compound	space group	measured	theory	result
MgMnGe	P4/nmm	volume 17.21 Å³/atom (diffraction)	DFT-r2SCAN	volume 17.5 Å³/atom
Nb2Mn3Al	P63/mmc	-	DFT-r2SCAN	density 7.06 g/cm³; energy above competing phases -13 meV/atom; cohesive energy 4.54 eV/atom; states at Fermi level 0.56 per eV per atom
ZnAl4As4S	R3m	-	DFT-r2SCAN	density 3.76 g/cm³; energy above competing phases 6 meV/atom; cohesive energy 3.72 eV/atom
Sr4MgIn3	Im-3m	-	DFT-r2SCAN	magnetic moment 0.00 μB/atom